Crystal	Symmetry	System	Functional	Remark	Result	expt.
CsAuMgTe2	Cmme	-3% biaxial strain in the (010) plane	RS-DDH	-	computed band gap 3.25 eV	-
α-gallium mononitride	-	+6.75% shear deformation between [1-100] and [11-20]	DFT-HSE06	-	computed smallest direct gap 2.973 eV; energy relative to the unstrained cell 18.88 meV/atom; shear stress 7.874 GPa	unstrained GaN (2H, P63mc): band gap 3.4 eV
Br2 I4 Ir1 Li1 Rb2	C2/m	-	DFT-HSE06	-	computed band gap 2.69 eV	-
alpha-VIr	Cmmm	-1% uniaxial strain along [100]	SG4	-	lowest optical phonon at the zone centre (negative if imaginary) 123.8 cm⁻¹	-
ordered K0.5Na0.5TlO	Cm	-	EV93	-	mean electron mass 0.43 electron masses	-
Hf1 Rh2 Ta1	P-1	-	MS0	-	computed band gap 0.00 eV	-
ZrSi2 (zirconium disilicide)	P6/mmm	-	DFT-PBEsol	-	density of states within about 0.2 eV of the Fermi level 0.515 states/eV per atom; mean Fermi velocity 7.324 10⁵ m/s; Drude plasma energy (mean over directions) 7.159 eV; Drude plasma energy (in the basal plane) 7.059 eV; Drude plasma energy (along c) 7.354 eV; resistivity times mean free path, ρλ (mean over directions) 7.921 10⁻¹⁶ Ω m²	-
rhombohedral perovskite lanthanum gallium oxide	-	biaxially strained by +3.6% in the (0001) plane	DFT-PBEsol	-	static permittivity 40.0	LaGaO3 (Pnma): static permittivity 27 (by microwave measurement, on a polycrystal)
B1 Ga2 In1 N4	R3m	-	DSH	-	computed band gap 2.32 eV	-
Al2 C3 Ga1 Zr6	C2/m	biaxially strained by -1% in the (001) plane	MS0	-	density of states within about 0.4 eV of the Fermi level 0.355 states/eV per atom	-
Ag1 Cu1	R-3m	-	WC	-	density of states within about 0.2 eV of the Fermi level 0.280 states/eV per atom; mean Fermi velocity 12.53 10⁵ m/s; Drude plasma energy (mean over directions) 8.995 eV; Drude plasma energy (in the basal plane) 9.039 eV; Drude plasma energy (along c) 8.906 eV; resistivity times mean free path, ρλ (mean over directions) 7.733 10⁻¹⁶ Ω m²	-
In4BiSb3	I4mm	at 2 GPa	DFT (LDA)	-	density of states within about 0.2 eV of the Fermi level 0.297 states/eV per atom	-
Ga1 Rh1 V1	I4mm	-	r²SCAN+rVV10	-	density of states within about 0.2 eV of the Fermi level 0.741 states/eV per atom; mean Fermi velocity 2.978 10⁵ m/s; Drude plasma energy (mean over directions) 4.000 eV; Drude plasma energy (in the basal plane) 3.463 eV; Drude plasma energy (along c) 4.902 eV; resistivity times mean free path, ρλ (mean over directions) 10.95 10⁻¹⁶ Ω m²	-
Ta2 Ti1 W1	Fm-3m	-	LDA (VWN)	doubtful	mean Fermi velocity 4.597 10⁵ m/s	-
HfPdCuSi2	I-4m2	-	MACE-MPA-0 (machine-learned potential)	without LO-TO splitting	top optical phonon 507 cm⁻¹	-
TaAgAl	Imma	-	DFT-PBEsol	-	density of states within about 0.4 eV of the Fermi level 0.557 states/eV per atom; highest zone-centre vibration of the computed cell 476.6 cm⁻¹	-
In4NAs3	Cm	-	r²SCAN+D4	-	energy of formation -0.20 eV per atom	-
Au4 Ga1 Mg4 Sn3	P-43m	using the Mg4Au4Al3Ga cell parameters	DFT-PBEsol	-	lowest optical phonon at the zone centre (negative if imaginary) 66.80 cm⁻¹	-
TiSnPtSe6	P312	-	optB88-vdW	-	lowest optical phonon at the zone centre (negative if imaginary) -89.21 cm⁻¹	-
Ru1 W1	Pmma	-	DFT-HSE06	-	computed band gap 0.00 eV	Ru1 W1 (phase not stated): band gap 0 eV (a metal, no gap)
CaSnO3	R-3	+2% biaxial strain in the (0001) plane, other dimensions held	DFT-HSE06	-	computed smallest direct gap 4.655 eV	-
RuP4	C2221	-	DFT-HSE06	-	density 4.891 g/cm³; mean distance to the nearest neighbour 2.201 Å; lattice constant a 5.109 Å; lattice constant b 10.56 Å; lattice constant c 5.661 Å; mean distance from the Ru site to its 6 nearest neighbours 2.349 Å	RuP4 (r (CdP4 type), P21/c): density 4.86 g/cm³ (298 K, X-ray density)
Cd3 Pb1 Se6 Zn2	Cm	-	PET-OMat-S (machine-learned potential)	-	energy of formation -0.58 eV per atom	-
Nb1 Si6 V1 W1	Fmm2	-	HSE12s	-	density of states within about 0.2 eV of the Fermi level 0.262 states/eV per atom	-